First-principles data

rev-vdW-DF2 gives HfZr2S3Se3 (R3, #146) ([11-20] axis strained uniaxially by -0.5%) a mean atomic volume of 23.6 A^3/atom.
r2SCAN meta-GGA gives VMn2GaO6 (R3, #146) (+0.8% equibiaxial strain in (0001)) a mean atomic volume of 10.2 A^3/atom.
DFT (PBEsol) gives O3-sodium nickel dioxide (R-3m, #166) a mean atomic volume of 9.7 A^3/atom. In the lab, NaNiO2 (C2/m) shows a volume of 9.98 Å³/atom (diffraction).
PET-OMAD-S (machine-learned potential) predicts that Ti2InN MAX phase (+1.5% equibiaxial strain in (0001)) has a mean atomic volume of 14.3 A^3/atom.
DFT (PBEsol) predicts that Re13Fe3 (Amm2, #38) has a mean atomic volume of 13.9 A^3/atom.
rVV10 predicts that C16H8N2 (P-1, #2) (at 0.5 GPa) has a mean atomic volume of 9.8 A^3/atom. As measured, C16H8N2 (P-1) at ambient pressure has a volume of 10.38 Å³/atom (103 K, diffraction).
DFT (PBEsol) gives Hf4TiAl3 (Fmmm, #69) a mean atomic volume of 18.5 A^3/atom.
HSE06 hybrid DFT predicts that SrZrN2 (I-42d, #122) (at 4.5 GPa) has a mean atomic volume of 16.8 A^3/atom.
DFT (PBEsol) predicts that Hf2Nb3N4 (P-3m1) has a mean atomic volume of 11.9 A^3/atom.
DFT-LDA predicts that alpha-calcium difluoride (-3% equibiaxial strain in (110)) has a mean atomic volume of 12.4 A^3/atom. As measured, unstrained CaF2 (Fm-3m) has a volume of 13.58 Å³/atom (diffraction).
CHGNet 0.3.0 (machine-learned potential) predicts that neptunium (Im-3m, #229) has a mean atomic volume of 17.8 A^3/atom. Experimentally, Np (Pnma) has a volume of 19.22 Å³/atom (diffraction).
rVV10 predicts that C7H6ClNO4S (P-1) (-1% uniaxial strain along [001]) (remark: doubtful: the cell may not be fully relaxed) has a mean atomic volume of 10.8 A^3/atom. In the lab, unstrained C7H6ClNO4S (P-1) shows a volume of 11.39 Å³/atom (298 K, diffraction).
DFT (PBEsol) gives Sc2TiO3 (P-3m1, #164) a mean atomic volume of 10.3 A^3/atom.
DFT (PBEsol) gives InCuAl2O4 (P-6m2) (-0.75% uniaxial strain along [11-20]) a mean atomic volume of 10.8 A^3/atom.
PET-MAD-S 1.6 (machine-learned potential) gives stannite Cu2HgGeS4 (I-42m, #121) ([100] axis strained uniaxially by +1%) a mean atomic volume of 19.9 A^3/atom. In experiments on unstrained Cu2HgGeS4 (I-42m), the volume is 19.84 Å³/atom (diffraction).
DFT (PBEsol) predicts that TaTcIrAl (P4/nmm) has a mean atomic volume of 14.7 A^3/atom.